Calculated properties

According to r²SCAN, KGeAs in #160 has a density ρ of 3.781 g cm⁻³, an average distance from each atom to its closest neighbor of 2.815 Å, a unit cell dimension a of 3.876 Å, a c-axis length of 18.90 Å and an average nearest-neighbor distance at the 3-coordinate As site of 2.542 Å.
According to B1WC, GeSi5 in #119 (uniaxial [001] strain of -1.6%) has a computed lowest direct bandgap of 1.059 eV.
According to MS2, Na2AgAuSe2 in #187 has a computed electronic band gap of 0.00 eV.
According to Stillinger-Weber (force field), CdZn3S3Se in R3m has a VRH shear modulus G of 37.03 GPa, a Young's modulus (Voigt–Reuss–Hill average) of 96.60 GPa, an elastic constant C11 of 134.5 GPa, an elastic constant C12 of 58.08 GPa, an elastic constant C13 of 53.48 GPa and an elastic constant C33 of 141.1 GPa.
At the HSE level, MgLuPdAg in #216 shows a density of states N(E) averaged over approximately E_F ± 0.2 eV of 0.523 states/eV per atom and a mean carrier speed at the Fermi energy of 7.737 10⁵ m/s.
At the r2SCAN+rVV10 level, HfTaPtSe6 in P3m1 shows a heat of formation of -0.94 eV atom⁻¹.
When unstrained AlAs (zinc blende, F-43m) is measured, the highest zone-centre phonon is 363 cm⁻¹ (Raman). According to r²SCAN, B8 AlAs ((0001) in-plane biaxial strain of +1.2%) (remark: without LO-TO splitting) has a top zone-centre optical mode of 414 1/cm.
At the GGA-PBEsol level, CuAu-I GaAlAs2 (external pressure of 3 GPa) shows a mean atomic volume of 21.9 Å3/atom.
At the DSH level, CsBaSbBr6 in P312 shows a computed lowest direct bandgap of 5.343 eV.
As measured, GaS (P63/mmc) has a formation enthalpy of -209.2 kJ/mol (298.15 K). According to RPA@r2SCAN, GaS in #42 has a heat of formation of -0.87 eV atom⁻¹.
At the r²SCAN level, MgZnSe2 in #156 shows a mean atomic volume of 24.5 Å3/atom.
When CaO (rock-salt, Fm-3m) is measured, the band gap is 7.09 eV. At the HSE level, B3 CaO shows a computed electronic band gap of 4.74 eV.